Calculated properties

formula; symmetry; system; functional; remark; IP [eV]; measured
Ba2LaTaO6(001); P2_1/c; O termination above 2 Ba, from the bulk band edges; hybrid DFT (HSE06); -; 4.69; -
CrF4(310); C2/c; F termination above F and 2 F, from the bulk band edges; r²SCAN+U+rVV10; -; 9.35; -
Li3LaAs2; P-3m1; (01-12) surface, ending in As over Li, from the bulk band edges; hybrid DFT (HSE06); -; 4.27; -
Fe10O11(010); P-1; O termination above Fe and O, from the bulk band edges; r²SCAN+U; -; 4.66; -
Ba2MoO5(001); P1; O termination above MoO, from the bulk band edges; DFT (r2SCAN); -; 6.00; -
BaVS3(010); Cc; S termination above Ba, from the bulk band edges; DFT (r2SCAN); -; 3.97; -
NbV3O10(102); P-4m2; 2 O (out of VO3) termination above V, O (out of VO), NbO (out of NbO3) and 2 O, from the bulk band edges; r²SCAN+rVV10; -; 7.30; -
YWN3(11-1); C2/c; W termination above YN, from the bulk band edges; hybrid DFT (HSE06); -; 3.91; -
SmEr3S6; P21/m; (30-1) surface, ending in S over 2 S, S and 2 S, from the bulk band edges; hybrid DFT (HSE06); 4f levels left out; 6.76; -
Ba6Ni5O15(10-11); R32; O termination above BaNi, from the bulk band edges; hybrid DFT (HSE06); -; 4.85; -
LaAuSe2(100); Pbcm; a half layer of Au termination above Se, from the bulk band edges; hybrid DFT (HSE06); -; 5.66; -
Rb2NaCoF6(011); Immm; a half layer of Na termination above Rb, from the bulk band edges; r²SCAN+U; -; 5.93; -
PtGe2Te2Se2(001); C2/m; Se termination above GeTe, from the bulk band edges; hybrid DFT (HSE06); -; 5.46; -
baylissite (K2Mg(CO3)2·4H2O); -; (100) face, H termination above O, from the bulk band edges; hybrid DFT (HSE06); -; 6.70; -
Ba3V2O8(10-11); R-3m; a half layer of Ba termination above Ba and O, from the bulk band edges; hybrid DFT (HSE06); -; 5.58; -
Y2MgMnO6(111); C2/m; O termination above O and O, from the bulk band edges; hybrid DFT (HSE06); -; 7.35; -
C22H18CuN10O14S4(001); P-1; O (out of OH) termination above H, N, O (out of ON), O, a half layer of C, C, N (out of NH), a half layer of C, O, CO, ONH, CO (out of COH) and C, from the bulk band edges; hybrid DFT (HSE06); -; 7.39; -
HgZn2Se3(101); Cc; Se termination above HgZn2Se, from the bulk band edges; r²SCAN+rVV10; -; 5.70; -
RbYO2(10-11); R-3m; a half layer of Rb termination above O, from the bulk band edges; hybrid DFT (HSE06); -; 3.74; -
perovskite CaSnO3(001); -; 2 O termination above O, from the bulk band edges; hybrid DFT (HSE06); -; 7.49; CaSnO3 (Pnma): ionisation energy 8.305 eV (film, 12 nm, in situ UPS)
Sr10(PO4)6S; P-3; (0001) surface, ending in Sr over 3 O, from the bulk band edges; hybrid DFT (HSE06); -; 4.57; -
Ag2ZnI4(010); Pmn2_1; 2 I termination above Zn, from the bulk band edges; hybrid DFT (HSE06); -; 6.99; -
Cu2CdSnTe3S(11-1); Cm; a half layer of Cd termination above Te, from the bulk band edges; r²SCAN+rVV10; -; 4.35; -
Ba2SrO3; Immm; (001) surface, ending in half a plane of SrO over O, from the bulk band edges; DFT (r2SCAN); -; 3.48; -